Simulation summary

formula; space group; system; experiment; functional; remark; result
Co2CuIn2; I4/mmm; +2.4% uniaxial strain along [100]; -; DFT (PBEsol); -; magnetization M 0.60 μ_B/atom
BeZnSeTe; R3m, No. 160; -; -; GW (G0W0@r2SCAN); -; calculated bandgap energy 2.89 eV
C₂₈H₁₀F₈Te₄; P2₁/c, No. 14; -; -; rVV10; -; "arithmetic mean of the Voigt and Reuss shear moduli 4.21 GPa; Hill-averaged Young's modulus 11.62 GPa; polycrystalline Poisson's ratio ν (Hill average) 0.378"
NbCu₇; Fm-3m, No. 225; -; -; DFT (r2SCAN); -; "DOS within ~0.2 eV of E_F 0.442 states/eV per atom; spin polarization P close to the Fermi level 37.20 %; largest atomic spin magnetic moment 1.031 Bohr magnetons"
NbAs; I4₁md, No. 109; -; volume = 17.39 Å³/atom (diffraction); HISS; -; average volume per atom 17.1 A^3/atom
LiLuH₄; I4₁/a, No. 88; -; -; DFT (PBEsol); -; "onset energy of strong light absorption (abs. coeff. 10/μm) 2.853 eV; reflectivity at 589 nm 18.35 %; index of refraction at 589 nm 2.499; extinction coefficient k at 589 nm 0.000; index of refraction at 193 nm 2.079; extinction coefficient k at 193 nm 1.292"
V₃Pt₅; Cmmm, No. 65; -; -; PBEsol+DMFT; -; "maximum dynamically screened moment of a d shell in the paramagnetic state 0.624 Bohr magnetons; maximum equal-time d-shell moment 2.008 Bohr magnetons; m*/m_band 1.409"
RbLi₂InF₆; R-3, No. 148; -; -; evGW0@r2SCAN; -; calculated bandgap energy 10.14 eV
FeCo₂Pt₅; Imma, No. 74; -; -; EAM (force field); -; average volume per atom 13.4 A^3/atom
Cd₂FeO₃Cl; P4/nmm, No. 129; -; -; r2SCAN+D3(BJ); -; "DOS within ~0.4 eV of E_F 0.144 states/eV per atom; spin polarization P close to the Fermi level -41.60 %; largest atomic spin magnetic moment 3.941 Bohr magnetons"
VCu; P4/mmm, No. 123; -; -; DFT (r2SCAN); -; average volume per atom 12.3 A^3/atom
Sn₂GeSeTe₂; P3m1, No. 156; -; -; PET-MAD-S 1.6 (machine-learned potential); -; "arithmetic mean of the Voigt and Reuss shear moduli 18.43 GPa; Hill-averaged Young's modulus 45.33 GPa; C11 67.15 GPa; C12 16.70 GPa; C13 20.22 GPa; C33 26.94 GPa"
C₂H₈ClN₅O; P-1, No. 2; [001] axis strained by -4.5%, remaining dimensions unchanged; -; rVV10; -; "ΔE vs. the undeformed cell 3.740 meV/atom; stress along the uniaxial loading direction (positive for tension) -3.107 GPa"
Hg₂Sn₂AsSb₃; Amm2, No. 38; -; -; DFT (r2SCAN); -; E_f 0.05 eV per atom
CrAl₁₂; Im-3, No. 204; in the unit cell of CrPd₁₂; -; DFT (PBEsol); -; DOS within ~0.4 eV of E_F 0.382 states/eV per atom
ScCsMo₂O₈; P-3m1, No. 164; -; -; DFT (r2SCAN); doubtful; reciprocal of the direction-averaged inverse hole effective mass 3.522 mₑ
Ti3HfCN3; P4/mmm; -; -; GFN1-xTB (tight binding); -; min. optical phonon freq. at Γ (imag. as negative) 125.7 1/cm
C₁₄H₁₄N₄Se₄; P-1, No. 2; -; -; HSE06+D3(BJ); -; calculated min. direct gap 0.463 eV
FeNi6; R-3m; -; -; DFT (PBEsol); -; E_f 0.00 eV per atom
CuAuAl₂Te₄; I-4, No. 82; at 2 GPa; -; DFT (r2SCAN); -; reciprocal of the direction-averaged inverse hole effective mass 0.315 mₑ
Nb2MoNi; Fm-3m; on the lattice of Nb2MoRu; -; SOGGA11; -; "C44 52.03 GPa; largest atomic spin magnetic moment 0.000 Bohr magnetons; polycrystalline Poisson's ratio ν (Hill average) 0.376; isotropic aggregate V_P 5.117 km/s; polycrystalline shear wave velocity 2.284 km/s; elastic-constant Debye temperature T_D 304.2 K"
ordered NbW₀.₂₅Mo₀.₇₅; I4/mmm, No. 139; I4/mmm chemical order, 42% hetero-pairs; -; DFT (PBEsol); -; average volume per atom 16.3 A^3/atom
Zr₃Ni₂Cu; P4/mmm, No. 123; -; -; DFT (LDA); -; DOS within ~0.2 eV of E_F 1.236 states/eV per atom
ordered HfBr₂.₅Cl₀.₅; Amm2, No. 38; -; -; optB86b-vdW; -; DOS within ~0.2 eV of E_F 0.381 states/eV per atom
Rh₄AgCu; Amm2, No. 38; in the unit cell of Co₄AgCu; -; DFT (PBEsol); -; elastic-constant Debye temperature T_D 450.0 K
In2Al5P6As; R3m; -; -; hybrid DFT (HSE06); -; "onset energy of strong light absorption (abs. coeff. 10/μm) 3.515 eV; reflectivity at 589 nm 25.27 %; index of refraction at 589 nm 3.022; extinction coefficient k at 589 nm 0.000; index of refraction at 193 nm 1.939; extinction coefficient k at 193 nm 2.945"
RbCuMnTe₂; I-4m2, No. 119; uniaxial strain ∥ [001]: +2.4%; -; DFT (r2SCAN); -; magnetization M 1.00 μ_B/atom
Nb3Ru4Al; R-3m; -; -; DFT (PBEsol); -; E_f -0.40 eV per atom
ScAlBr₆; Fm-3m, No. 225; -; -; DFT (r2SCAN); -; calculated min. direct gap 1.907 eV
RbCN; Pmmn; -; -; DFT (r2SCAN); -; "min. optical phonon freq. at Γ (imag. as negative) 37.93 1/cm; direction-averaged optical dielectric constant 2.017; polarization-averaged long-wavelength refractive index 1.420"
MnZnB; Cmmm, No. 65; -; -; MACE-MPA-0 (machine-learned potential); -; average volume per atom 11.2 A^3/atom
Li2ZnTi3O8; P213; +1.6% biaxial strain in the (001) plane, other dimensions held; -; DFT (r2SCAN); -; "ΔE vs. the undeformed cell 4.620 meV/atom; mean in-plane normal stress in the tension-positive convention 4.300 GPa"